Ca$_{2}$NiN$_{2}$ (C2/m, monoclinic), +1% axial strain in the [010] direction / r2SCAN / unit-cell parameter a 10.67 angstrom / unit-cell parameter b 4.965 angstrom / unit cell dimension c 6.757 angstrom / density 3.671 g cm⁻³ / mean nearest-neighbour distance 2.041 angstrom / smallest first-neighbour distance of nickel 1.819 angstrom
ordered In$_{0.5}$Ga$_{0.5}$P (P3m1, trigonal), under biaxial strain of +3% in the (0001) plane, other dimensions fixed / HSE06 / calculated direct band gap 1.055 eV / m$_{h}$* (harmonic average over directions) 0.240 m_e [experiment: unstrained In0.5Ga0.5P (alloy, F-43m): band gap = 1.9 eV (295 K)]
Re$_{3}$Pt (Pm$\bar{3}$m, cubic) / SevenNet-l3i5 (machine-learned potential) / average volume per atom 15.0 Å^3/atom
Ca$_{2}$Cr$_{2}$O$_{5}$ (P4/mmm, tetragonal) / r2SCAN (remark: not the ground state) / calculated energy band gap 0.00 eV
Cd$_{4}$Mg$_{3}$S$_{2}$Se$_{5}$ (R3m, rhombohedral), (11$\bar{2}$0)-plane biaxial strain: +2.4% / SevenNet-l3i5+D3(BJ) (machine-learned potential) / E(ε) − E(0) 8.722 meV atom⁻¹ / average in-plane stress (tensile positive) 2.722 GPa
NaAuTe$_{2}$ (C2/m, monoclinic), (001)-plane biaxial strain: -1% / WC (remark: doubtful: it relaxed to a cell whose proportions differ from the given one's by over 8%) / average volume per atom 30.5 Å^3/atom
VTiNbS$_{6}$ (Cm, monoclinic), -0.75% axial strain in the [010] direction / r2SCAN+D3(BJ) / calculated energy band gap 0.00 eV
ZrHfSnS6 (P3m1) / LDA / formation energy per atom -1.31 eV/atom
Cs$_{2}$HAuI$_{6}$ (I4/mmm, tetragonal) / r2SCAN / average volume per atom 41.7 Å^3/atom
Ag6Cu (C2/m) / EAM (force field) / average volume per atom 16.4 Å^3/atom
Hg3Zn3Se4Te2 (P3m1), +2% biaxial strain in the (0001) plane / Stillinger-Weber (force field) / average volume per atom 27.6 Å^3/atom
C8H7AsO2 (P21) / HSE06+D3(BJ) / calculated energy band gap 3.54 eV